Calculated properties

We ran HLE16 on Sc6WO12 (No. 148) ([1-100]–[0001] shear strain: +3.6%) and found that its calculated smallest direct gap is 3.150 eV.
When BaAuIn (No. 187) (constrained to the BaPdIn lattice) is calculated with SG4, the density of states within about 0.2 eV of the Fermi level is 0.627 states/eV per atom, the mean Fermi velocity is 5.575 10⁵ m/s, the Drude plasma energy (mean over directions) is 4.750 eV, the Drude plasma energy (in the basal plane) is 4.922 eV, the Drude plasma energy (along c) is 4.388 eV and the resistivity times mean free path, ρλ (mean over directions) is 15.01 10⁻¹⁶ Ω m².
We ran DFT (PBEsol) on CuPt4Al5 (No. 83) and found that its energy of formation is -0.82 eV per atom.
When BiSbO4 (No. 8) is calculated with DFT (PBEsol), the static permittivity is 17.9. Measurements on BiSbO4 (C2/c) find a static permittivity of 20.1 (powder, dielectric measurement at 1 MHz).
When Ti2Se (No. 194) is calculated with PET-OMAD-S (machine-learned potential), the lowest optical phonon at the zone centre (negative if imaginary) is 91.31 cm⁻¹.
We ran PET-OMat-S (machine-learned potential) on Nb2TaMo2 (No. 139) and found that its bulk modulus is 204 GPa.
When Ba2SrMn2O8 (R-3m) is calculated with hybrid DFT (HSE06), the volume is 15.1 Å³ per atom.
When KTaO3 (No. 221) is calculated with hybrid DFT (HSE06), the calculated band gap is 3.50 eV. Experimentally, KTaO3 (Pm-3m) has a band gap of 3.4 eV.
We ran DFT (PBEsol) on Pb2SeTe (Pmm2) and found that its energy of formation is -0.43 eV per atom.
We ran DFT (LDA) on Sc3AlPb (Pm-3m) and found that its density of states within about 0.2 eV of the Fermi level is 0.437 states/eV per atom, its shear modulus (Hill average) is 32.01 GPa, its Young's modulus (Hill average) is 80.22 GPa, its elastic constant C11 is 154.9 GPa, its elastic constant C12 is 3.74 GPa and its elastic constant C44 is 16.44 GPa.
When BaCdOPo (P63mc) is calculated with TASK, the calculated smallest direct gap is 2.098 eV.
When KBe2BO3F2 (No. 155) ((10-10) plane strained biaxially by -2.25%, remaining dimensions unchanged) is calculated with DFT (PBEsol), the static permittivity is 5.4.
We ran TM on Sc6Se3Te2O (No. 12) (remark: doubtful: it includes the strain energy of another functional's geometry) and found that its energy of formation is -1.62 eV per atom.
We ran rMS-RPBEl on PbGe3 (R3m) (remark: doubtful: it includes the strain energy of another functional's geometry) and found that its energy of formation is 0.19 eV per atom.
We ran hybrid DFT (HSE06) on In6NPSb4 (Pmm2) and found that its density of states within about 0.4 eV of the Fermi level is 0.057 states/eV per atom.
When Mg2In2O5 (R3m) (+3% uniaxial strain along [0001]) is calculated with PET-MAD-S 1.6 (machine-learned potential), the energy relative to the unstrained cell is 6.287 meV/atom and the uniaxial stress, positive in tension is 5.225 GPa.
We ran DFT (r2SCAN) on RbKNaSb (No. 216) and found that its volume is 34.5 Å³ per atom.
When Mg2ScPd3 (No. 123) is calculated with SG4, the calculated band gap is 0.00 eV.
We ran DFT (r2SCAN) on ordered Mg0.75Zn0.25S0.5Se0.5 (No. 5) and found that its volume is 23.6 Å³ per atom.
When ordered In0.8Ga0.2P0.8As0.2 (No. 119) (at 1 gigapascals) is calculated with DFT (LDA), the calculated smallest direct gap is 0.332 eV.
We ran DSH on ScTaO4 (C2/m) and found that its calculated band gap is 6.70 eV.
When Ti2MoAu (P4/mmm) is calculated with vdW-DF-cx, the energy of formation is -0.38 eV per atom.
When MoCl6 (No. 162) (at 2 gigapascals) is calculated with r2SCAN+D3(BJ) (remark: without LO-TO splitting), the top optical phonon is 400 cm⁻¹.
We ran DFT (r2SCAN) on ReGa (No. 198) and found that its energy of formation is 0.15 eV per atom.
When FeSi (No. 221) ((001)-plane biaxial strain: +1%) is calculated with DFT (PBEsol) (remark: without LO-TO splitting), the top optical phonon is 315 cm⁻¹. As measured, unstrained FeSi (cubic B20, P213) has a highest zone-centre phonon of 436 cm⁻¹ (Raman scattering).
When Ti3AgN2 (No. 194) is calculated with r2SCAN-L (remark: doubtful: the average over energy may be far from the value at the Fermi level itself, and can even change the other way), the density of states within about 0.4 eV of the Fermi level is 0.627 states/eV per atom.
We ran hybrid DFT (HSE06) on NbCrN (P4/nmm) (remark: without LO-TO splitting) and found that its top optical phonon is 594 cm⁻¹.
We ran DFT (PBEsol) on CaCdHgF6 (Imm2) (remark: doubtful) and found that its hole mass (harmonic mean over directions) is 3.234 m_e.
When CaNi3Al2 (P6/mmm) is calculated with TASK, the density of states within about 0.2 eV of the Fermi level is 0.309 states/eV per atom.
We ran hybrid DFT (HSE06) on Ba2MgS2Br2 (No. 139) ((100)-plane biaxial strain: +2%) and found that its calculated smallest direct gap is 3.672 eV.
When NbW (No. 227) (uniaxially strained by -1% along [001]) is calculated with rSCAN, the density of states within about 0.2 eV of the Fermi level is 0.630 states/eV per atom, the mean Fermi velocity is 7.447 10⁵ m/s, the energy relative to the unstrained cell is 1.632 meV/atom and the uniaxial stress, positive in tension is -2.913 GPa.
When ordered PtAl0.25Ga0.75Ge (No. 215) is calculated with DFT (PBEsol), the energy of formation is -0.54 eV per atom.